In experiments on AuRbI3 (C2/m), the volume is 40.85 Å³/atom (295 K, diffraction). According to r²SCAN0, monoclinic AuRbI3 [C2/m] has a mean atomic volume of 43 Å^3/atom.

As measured, ZnS (F-43m) has a volume of 19.09 Å³/atom (diffraction). According to revPBE+D3, cubic zinc(II) sulfide has a mean atomic volume of 19 Å^3/atom.

Measurements on NaLuS2 (R-3m) find a volume of 21.69 Å³/atom (300 K, diffraction). According to r²SCANh, rhombohedral sodium lutetium sulfide [R-3m] has a mean atomic volume of 22 Å^3/atom.

Measurements on Re (P63/mmc) find a bulk modulus of 365 GPa (polycrystal, 298 K). At the r²SCANh level, hcp rhenium shows a bulk modulus K of 401 GPa.

As measured, InPS4 (I-4) has a = 5.6 Å (tetragonal). According to revPBE, tetragonal InPS4 [I-4] has a cell parameter a of 6.039 Å and a cell length c of 9.252 Å.

According to r²SCAN+rVV10, hexagonal lanthanum(III) oxide [P-3m1] has an elastic stiffness c33 of 134 GPa, an elastic stiffness c44 of 67.8 GPa and an elastic stiffness c66 of 43.7 GPa.

When Ru2Gd (P63/mmc) is measured, a = 5.276, c = 8.904 Å (MgZn2 type (C14)). At the B3LYP level, hexagonal Ru2Gd [P63/mmc] shows a cell parameter a of 5.300 Å and a cell length c of 9.155 Å.

In the lab, SnP2S6 (R3) shows a = 5.999, c = 19.424 Å (layered rhombohedral R3, hexagonal setting). According to HSE06+D3, rhombohedral SnP2S6 [R3] has a cell parameter a of 5.934 Å and a cell length c of 19.024 Å.

At the r²SCAN+D4 level, orthorhombic CuLa3O2S3 [Pnma] shows a heat of formation of -2.7 eV/atom.

At the HSEsol level, goslarite (ZnSO4·7H2O) shows a calculated bandgap of 7.0 eV.

Measurements on ThOTe (P4/nmm) find a = 4.12, c = 7.56 Å (PbFCl type, X-ray diffraction). At the HSE06 level, tetragonal thorium oxytelluride [P4/nmm] (remark: it relaxed far from the starting structure) shows a cell parameter a of 4.016 Å and a cell length c of 9.094 Å.

In experiments on WSi2 (I4/mmm), a = 3.21, c = 7.88 Å (tetragonal). According to HSE06, tetragonal tungsten disilicide has a cell parameter a of 3.201 Å and a cell length c of 7.794 Å.

At the HSE06 level, monoclinic BiCsGeS4 [P21/c] shows a calculated minimum direct band gap of 3.04 eV.

In experiments on FeF2 (P42/mnm), the volume is 12.16 Å³/atom (diffraction). According to MS2, rutile FeF2 [P42/mnm] has a mean atomic volume of 12 Å^3/atom.

At the GGA-PBEsol level, rock-salt chromium mononitride [Fm-3m] (remark: the same as without the splitting, since it is a metal in PBEsol) shows a maximum Gamma-point phonon wavenumber with the LO-TO correction of 551 cm⁻¹.

At the GGA-PBEsol level, zinc-blende cuprous fluoride shows a mean atomic volume of 14 Å^3/atom.

In experiments on SnS2 (P-3m1), the electronic permittivity is 5.7 (along c). According to revPBE, berndtite (tin(IV) sulfide) [P-3m1] (remark: it relaxed far from the starting structure) has a high-frequency dielectric constant ε_∞ of 4.69.

According to r²SCAN+rVV10, geikielite (magnesium metatitanate) [R-3] (remark: the highest polar mode's) has a TO phonon wavenumber at the Brillouin zone centre of 716 cm⁻¹.

At the LAK level, RbFeMo2O8 [P-3m1] shows a calculated minimum direct band gap of 2.41 eV.

Measurements on GaV4S8 (F-43m) find a saturation moment per atom of 0.062 μB. At the vdW-DF-cx level, GaV4S8 [F-43m] shows a net spin moment of 0.1 μ_B/atom.

Experimentally, CuTlSe2 (I-42d) has a = 5.844, c = 11.65 Å (chalcopyrite, 298 K, low-temperature form). At the AM05 level, chalcopyrite CuTlSe2 shows a cell parameter a of 5.866 Å and a cell length c of 11.808 Å.

Measurements on SrIn2O4 (Pnma) find a volume of 13.10 Å³/atom (diffraction). At the MS2 level, calcium ferrite-type strontium indate shows a mean atomic volume of 13 Å^3/atom.

Measurements on UO (Fm-3m) find a = 4.92 Å (NaCl type, 298 K). According to vdW-DF-cx, cubic uranium monoxide [Fm-3m] has a cell parameter a of 4.811 Å.

As measured, Re2C (P63/mmc) has a bulk modulus of 375 GPa (single crystal, single-crystal XRD under compression). At the r²SCAN, Reuss's bound at 300 K level, Re2C [P63/mmc] shows a bulk modulus K of 412 GPa.

In experiments on PbCrO4 (P21/c), b = 7.41, c = 6.779 Å (monazite-type monoclinic, 300 K, P21/n setting, powder XRD, on the paper's own axes). According to BLYP, crocoite (lead chromate) has a cell parameter a of 7.099 Å, a b lattice parameter of 8.140 Å, a cell length c of 8.810 Å and a β angle of 127.11 degrees.

Experiment gives Hg3Tl2Se4 (C2/c) an optical gap of 1.57 eV (at an unstated temperature). At the evGW0 level, monoclinic Hg3Tl2Se4 [C2/c] (cell and ions relaxed in r2SCAN+rVV10) shows a calculated bandgap of 2.0 eV.

In experiments on Mn3O4 (I41/amd), the ordered moment is 3.05 μB (hausmannite, for Mn, 29 K, octahedral B site). According to r²SCAN with its own U and V, alpha-trimanganese tetroxide (lattice parameters and atomic positions from r2SCAN+U) has a spin magnetic moment μ_S on the manganese atom of 4.12 Bohr magnetons.

At the SCAN level, farringtonite tribasic magnesium phosphate shows a calculated minimum direct band gap of 5.93 eV.

At the B3LYP level, orthorhombic VMg2BiO6 [Pnma] shows a mean atomic volume of 14 Å^3/atom.

At the HSE06+D3 level, HgCdSBr [Cmmm] shows a cell parameter a of 9.515 Å, a b lattice parameter of 16.102 Å and a cell length c of 5.463 Å.

According to MS2, orthorhombic Cs2Sb [Pnma] has a heat of formation of -0.5 eV/atom.

When SbSI (Pnma) is measured, the optical gap is 1.95 eV (paraelectric, 300 K, optical absorption edge). According to QSGW with the vertex, paraelectric SbSI [Pnma] (on the r2SCAN+rVV10 structure) has a calculated bandgap of 2.5 eV.